Simulation summary

PBE0 gives KPb2Cl5 [No. 14] (remark: it relaxed far from the starting structure) a bulk modulus K of 18 GPa.

HSE06+D3 gives beta-brass (CuZn) a bulk modulus K of 137 GPa. In experiments on CuZn (Pm-3m), the bulk modulus is 116.2 GPa (from measured elastic constants).

PBEsol, Reuss's bound at 300 K, on the crystal relaxed again in that predicts that Ca3Fe2Si3O12 [Ia-3d] has a bulk modulus K of 140 GPa. Experiment gives it a bulk modulus of 157 GPa (andradite garnet, adiabatic).

r2SCAN+D4 predicts that cubic SrF2 [Fm-3m] has a bulk modulus K of 76 GPa. Measurements on it find a bulk modulus of 69.87 GPa (fluorite, single crystal, from stiffness constants).

PET-MAD, Reuss's bound at 300 K, on a structure that the potential relaxed and DFT didn't predicts that LuNi2B2C [I4/mmm] has a bulk modulus K of 166 GPa.

r2SCAN+D4 predicts that orthorhombic NiSi [No. 62] has a bulk modulus K of 185 GPa. Experiment gives it a bulk modulus of 165 GPa (powder, 300 K, synchrotron X-ray diffraction in a diamond anvil cell).

revPBE+D3 predicts that rock-salt RbI [No. 225] has a bulk modulus K of 10 GPa. Experimentally, it has a bulk modulus of 10.6 GPa (rocksalt, 293 K).

HSEsol predicts that Be4B [P4/nmm] has a bulk modulus K of 143 GPa. Experiment gives Be4B (P4/nmm) a bulk modulus of 132 GPa (ceramic, contains BeO and BeB2 impurities, some porosity).

r2SCAN+D4 predicts that sperrylite (PtAs2) has a bulk modulus K of 158 GPa. Measurements on PtAs2 (Pa-3) find a bulk modulus of 224 GPa (cubic pyrite, powder, synchrotron X-ray diffraction in diamond anvil cell).

rev-vdW-DF2 predicts that KAl3(SO4)2(OH)6 [No. 166] has a bulk modulus K of 65 GPa.

DFT (PBEsol) predicts that HfGeO4 [I41/a] has a bulk modulus K of 231 GPa. In experiments on it, the bulk modulus is 242 GPa.

MS2 predicts that CdSb [No. 61] has a bulk modulus K of 48 GPa.

r2SCAN+rVV10 predicts that filled skutterudite LaFe4Sb12 has a bulk modulus K of 79 GPa. In experiments on it, the bulk modulus is 88.9 GPa (polycrystal, experimental value quoted from Recknagel et al.).

DFT (PBEsol) gives α-Cr a bulk modulus K of 284 GPa. In experiments on it, the bulk modulus is 160 GPa (298 K).

hybrid DFT (HSE06) gives rock-salt ZrC [No. 225] a bulk modulus K of 238 GPa. As measured, it has a bulk modulus of 206 GPa (298 K).

DFT (PBE) gives ceria (CeO2) [Fm-3m] a bulk modulus K of 174 GPa. When CeO2 (Fm-3m) is measured, the bulk modulus is 220 GPa (powder, high-pressure synchrotron X-ray diffraction).